DFT results

Q: What does HSE06 give for vanadium-site Nb (Nb<sub>V</sub>) (next to 2 Ru and 6 V) in V<sub>8</sub>Ru (I4/mmm) (site fraction 1/24) (remark: doubtful: the cells may differ in a second way, such as a distortion that only some of them made, so their differences needn't come from the stated change)?
A: The DOS within ~0.4 eV of E<sub>F</sub> is 0.829 states/eV per atom.

Q: What does PBEsol give for a neutral N vacancy defect (v<sub>N</sub>) (6-fold site) in Zr<sub>5</sub>TaC<sub>2</sub>N<sub>4</sub> (P-6m2) (periodic cell with 48 atoms)?
A: The DOS within ~0.4 eV of E<sub>F</sub> is 0.268 states/eV per atom.

Task: estimate the PBEsol result for TaNi<sub>2</sub>P<sub>2</sub> (P-3m1).
Answer: V/N 13 Å^3/atom

Q: What does vdW-DF-C09 give for the (100) surface plane of ordered Cd<sub>0.5</sub>Zn<sub>0.5</sub>S (Pmn2<sub>1</sub>) (3.9 Å slab)?
A: The electron affinity (EA) is 3.4 eV.

Q: What does PBEsol give for C-site P (P<sub>C</sub>) (site 1 of 2) in TaNb<sub>2</sub>C<sub>3</sub> (C2/m) (site fraction 1/18)?
A: The substitutional energy is 1.5 eV.

Task: estimate the PBEsol result for Co substituting for Cr in Rb2CrH5 (P4/mmm) (1 in 4) (remark: not the ground state; doubtful).
Answer: computed largest eigenvalue gap in the neighborhood of the Fermi level 0.481 eV

Q: What does PBEsol give for La<sub>4</sub>YAl<sub>3</sub>O<sub>12</sub> (P-1)?
A: The E<sub>form</sub> is -3.4 eV/atom.

Task: estimate the r²SCAN result for the (100) surface plane of Ba<sub>2</sub>MgAs<sub>2</sub> (Cmc2<sub>1</sub>) (6.8 Å slab).
Answer: γ<sub>surf</sub> 0.9 J m-2

Task: estimate the rev-vdW-DF2 result for a sheet of ZnPS3 (R-3) (2 layers).
Answer: computed electronic band gap 2.1 eV
In the lab, bulk ZnPS3 (C2/m) shows a band gap of 3.5 eV.

Q: What does r²SCAN give for BeHg<sub>5</sub>Te<sub>6</sub> (Cm)?
A: The E<sub>form</sub> is -0.2 eV/atom.

Q: What does LDA give for a two-dimensional (2D) nanosheet of ordered PtS<sub>0.25</sub>SeTe<sub>0.75</sub> (Pm) (layer count 1) (remark: doubtful)?
A: The ionisation energy is 5.0 eV.

Task: estimate the r²SCAN result for a neutral Mg vacancy defect (v<sub>Mg</sub>) in ordered MgGa<sub>4.5</sub>Al<sub>0.5</sub> (P4/mmm) (periodic cell with 24 atoms).
Answer: DOS within ~0.4 eV of E<sub>F</sub> 0.357 states/eV per atom